cubic HfCaF6 (Fm-3m)
functional: TM
computed minimum direct band gap: 7.294 eV

tetragonal cadmium(II) selenide (P42/mnm)
functional: HSE12
computed minimum direct band gap: 1.967 eV
experiment: CdSe (α, P63mc): band gap 1.74 eV (298 K)

orthorhombic Cd3HgSTe3 (Amm2)
functional: r²SCAN+rVV10
remark: doubtful: the gap is so narrow that the bands may be crossed or inverted
computed minimum direct band gap: 0.085 eV

Hf2Zr2S3Se5 (P3m1), -1.5% biaxial strain in the (0001) plane
functional: HSE06+D3(BJ)
computed minimum direct band gap: 1.537 eV
elastic strain energy: 5.349 meV/atom
mean in-plane normal stress in the tension-positive convention: -2.578 GPa

tetragonal copper tetraiodomercurate
functional: hybrid DFT (HSE06)
computed minimum direct band gap: 1.949 eV
experiment: Cu2HgI4 (I-42m): band gap 1.96 eV (film, optical measurement)

w-boron nitride (P63mc), -2.4% uniaxial strain along [11-20]
functional: DFT (r2SCAN)
computed minimum direct band gap: 8.765 eV
experiment: BN (hexagonal (h-BN), P63/mmc): smallest direct gap 6.4 eV (film, 300 K, photocurrent spectroscopy)

rhombohedral Ba2AsPS6 (R3)
functional: DD-PBE0
computed minimum direct band gap: 3.007 eV

YAgTe2 (P-3m1)
functional: B3PW91
computed minimum direct band gap: 2.278 eV

orthorhombic Zn2MgTe3 (Imm2)
functional: hybrid DFT (HSE06)
computed minimum direct band gap: 2.456 eV

orthorhombic Al3BP3Sb (Amm2)
functional: AK13
computed minimum direct band gap: 1.840 eV

LiScPtSi (F-43m), +2% biaxial strain in the (001) plane
functional: DFT (r2SCAN)
computed minimum direct band gap: 1.664 eV

trigonal Mg2BaSb2 (P-3m1)
functional: TPSSh
computed minimum direct band gap: 2.141 eV